[DFT (r2SCAN)] AlW2TiC2 (P6_3/mmc, No. 194), silicon incorporated on the aluminum sublattice (Si_Al), sublattice concentration 1/8: unit-cell parameter a = 2.988 Å, unit cell dimension c = 18.71 Å, avg. dopant–NN distance (12 neighbors) = 2.849 Å, change in average atomic volume = -0.389 %
[r2SCAN+D3(BJ)] PtHf2S4Se2 (P3m1, No. 156): unit-cell parameter a = 3.644 Å, unit cell dimension c = 17.34 Å
[PET-OMat-S (machine-learned potential)] Al4Ga6P8SbAs (Pm, No. 6): polycrystalline shear modulus in the Voigt-Reuss-Hill approximation = 43.40 GPa, E_Hill = 108.1 GPa, largest normal-mode wavenumber at the simulation cell's Brillouin-zone center = 444.4 cm⁻¹, ΔH_mix relative to Ga3Al2P4As (R3m) and Ga3Al2P4Sb (R3m) = 1.492 meV atom⁻¹, Poisson's ratio (Voigt–Reuss–Hill average) = 0.245, H_V (empirical estimate) = 6.553 GPa
[DFT (PBEsol)] BaSbAs2 (C2/m, No. 12), neutral carbon interstitial defect (C_i), relative to the pure elements, supercell of 32 atoms: E_f = 2.94 eV
[r2SCAN+rVV10] PbFe2Ba3O9 (P-3m1, No. 164), neutral oxygen vacancy (V_O) (next to 2 Fe), relative to the pure elements, supercell of 30 atoms (remark: doubtful: it includes the strain energy of another functional's geometry): E_f = 1.52 eV
[r2SCAN+SOC] AlZnPtRu (F-43m, No. 216), (110) facet, 12.7 Å thick: γ_surf = 2.10 J m⁻²
[hybrid DFT (HSE06)] In3TiMg2S8 (R-3m, No. 166), neutral sulfur vacancy (V_S) (next to 3 In and 1 Mg), relative to the pure elements, supercell of 28 atoms (remark: doubtful: it includes the strain energy of another functional's geometry): E_f = 2.83 eV
[hybrid DFT (HSE06)] Si4C3Ge (Pmc2_1, No. 26), (110) facet, 8.6 Å thick: avg. NN distance r_NN = 1.912 Å, separation of the film's two opposite outermost atomic planes = 7.227 Å, minimum nearest-neighbour distance = 1.765 Å
[DFT (PBEsol)] Ta5Ti2 (I4/mmm, No. 139), (100) facet, 8.2 Å thick: γ_surf = 2.43 J m⁻²
[hybrid DFT (HSE06)] ZnHgCd2S4 (Pmm2, No. 25), neutral mercury-on-zinc antisite (Hg_Zn), relative to the pure elements, supercell of 32 atoms (remark: doubtful: it includes the strain energy of another functional's geometry): E_f = 1.45 eV
[hybrid DFT (HSE06)] CdCa2Sb2 (Cmc2_1, No. 36), (010) facet, 8.6 Å thick: E_vac − E_CBM = 2.48 eV
[DFT (PBEsol)] Mo3Ni2O8 (P6_3mc, No. 186), gallium incorporated on the nickel sublattice (Ga_Ni) (4-fold site), sublattice concentration 1/4: total spin magnetic moment of the cell = 5 Bohr magnetons, highest spin moment of any atom = 1.443 Bohr magnetons
[DFT (r2SCAN)] Sn5CdS6 (C2/m, No. 12): formation energy per atom = -0.44 eV/atom
[PBE0] eulytine (Bi4Si3O12): computed maximum gap around the Fermi energy = 6.046 eV, computed energy gap between occupied and unoccupied states = 6.046 eV; vs experiment: optical gap 4.35 eV (single crystal, transmission cut-off wavelength)
[DFT (PBEsol)] Ni2CoTiSi2 (P2_1/m, No. 11), (001) facet, 13.9 Å thick: γ_surf = 2.81 J m⁻²
[DFT (r2SCAN)] Ag5Cu4 (C2/m), Pt substituting for Ag (site 2 of 3), 1 in 20: DOS within ~0.4 eV of E_F = 0.292 states/eV per atom
[hybrid DFT (HSE06)] AlGaTeSe4 (I-4): computed band-gap energy = 2.31 eV
[r2SCAN+rVV10] SrCF (C2/m), (010) surface, 4.1 Å film: γ_surf = 0.73 J m⁻²
[hybrid DFT (HSE06)] HgRbF2Br (P2_1/m, No. 11), (110) facet, 3.9 Å thick: E_vac − E_CBM = 3.37 eV
[hybrid DFT (HSE06)] Ru4Ni3 (C2/m), (001) surface, 7.6 Å film: computed band-gap energy = 0.00 eV
[PET-OMat-S (machine-learned potential)] Ga6P2As3Sb (Pmm2, No. 25): formation energy per atom = -0.31 eV/atom
[DFT (r2SCAN)] Sn2GaSb (I-42d, No. 122), (110) facet, 4.5 Å thick: work function φ = 4.34 eV
[hybrid DFT (HSE06)] NaPSe3 (C2/m, No. 12): minimum nearest-neighbour distance = 2.133 Å
[DFT (PBEsol)] Nb5TaAs3P3 (Imm2, No. 44), neutral tantalum vacancy (V_Ta), 48-atom supercell: DOS within ~0.4 eV of E_F = 0.398 states/eV per atom
[DFT (LDA)] Ga4Ca3Sr3P8 (C2, No. 5): reciprocal of the direction-averaged inverse hole effective mass = 0.295 m_0
[PET-OMat-S (machine-learned potential)] Mg2Co3Ga (P63/mmc): elastic stiffness constant C44 = 46.00 GPa, Poisson's ratio (Voigt–Reuss–Hill average) = 0.316, v_L (polycrystal) = 5.415 km s⁻¹, polycrystalline shear wave velocity = 2.807 km s⁻¹, Θ_D (elastic) = 388.4 K
[DFT (PBEsol)] Al3Ga2InP6 (C2, No. 5): volume per atom = 21.1 Å³ per atom
[hybrid DFT (HSE06)] ZrFeBr6 (C2/m, No. 12), indium incorporated on the iron sublattice (In_Fe), sublattice concentration 1/4: computed maximum gap around the Fermi energy = 2.810 eV, computed energy gap between occupied and unoccupied states = 0.274 eV, total spin magnetic moment of the cell = 5 Bohr magnetons, highest spin moment of any atom = 3.717 Bohr magnetons
[DFT (r2SCAN)] Nb4AsP3 (Cm, No. 8): unit-cell parameter a = 15.32 Å, unit-cell parameter b = 3.377 Å, unit cell dimension c = 12.02 Å
[r2SCAN+D3(BJ)+SOC] TaNb3Zn4 (I4mm): formation energy per atom = 0.13 eV/atom
[DFT (r2SCAN)] CuCo2Ru (I-4m2, No. 119), (100) facet, 3.5 Å thick: net spin moment = 1.49 Bohr magnetons per atom
[PET-OMat-S (machine-learned potential)] Ni4Co4PtFe7Pd4 (I4mm, No. 107): volume per atom = 12.5 Å³ per atom